Calculated properties

Within r2SCAN, Hg₄ZnS₂Se₃ in No. 44 is found to have an atomic volume of 27 Å³/atom.

Within r2SCAN, VW in P-3m1 (3 + 3 superlattice) is found to have a phonon-induced electrical resistivity parallel to the basal plane at room temperature of 8.978 μΩ cm, a 300 K lattice-scattering resistivity along c of 10.92 μΩ cm, an electron-phonon interaction constant lambda of 0.419 and an electron MFP at room temperature of 7.741 nm.

Within r2SCAN+D3(BJ), GaSF in R3m (remark: without LO-TO splitting) is found to have an ω_max(Γ) of 650 cm⁻¹.

La₂O in No. 186 was studied in MACE-MPA-0 (machine-learned potential) (remark: without LO-TO splitting), where its ω_max(Γ) equals 247 cm⁻¹.

Within LDA, ScCuAg₂ in No. 99 is found to have an atomic volume of 16 Å³/atom.

TiP-type ZrAs in No. 194 (started as P63/mmc) was studied in HSE06, where its theoretical band gap Eg equals 0.0 eV. As measured, it has a band gap of 0 eV (metallic, no gap).

Within PET-OMAD-S (machine-learned potential), VCr in No. 221 is found to have a Hill shear modulus of 36.66 GPa, a Young's modulus E in the Hill approximation of 103.9 GPa, a c11 of 339.9 GPa, a c12 of 144.4 GPa, a c44 of 16.30 GPa and a Poisson's ratio (Voigt–Reuss–Hill average) of 0.417.

ZnGa₃Ge₄ in No. 44 was studied in PBEsol, where its theoretical band gap Eg equals 0.0 eV.

CaHg₂ZnS₄ in No. 156 was studied in r2SCAN, where its harmonic average of the effective mass of holes over crystal directions equals 0.469 m0.

Within LDA, Ga4BAs5 in I-4m2 (remark: doubtful: it includes the strain energy of another functional's geometry) is found to have a ΔEf of -0.1 eV atom⁻¹.

VMg₃Se₄ in No. 215 was studied in PBEsol, where its atomic volume equals 28 Å³/atom.

Within PBEsol, Cu₃PS₄ in No. 215 is found to have an atomic volume of 17 Å³/atom. Measurements on Cu3PS4 (Pmn21) find a volume of 17.52 Å³/atom (diffraction).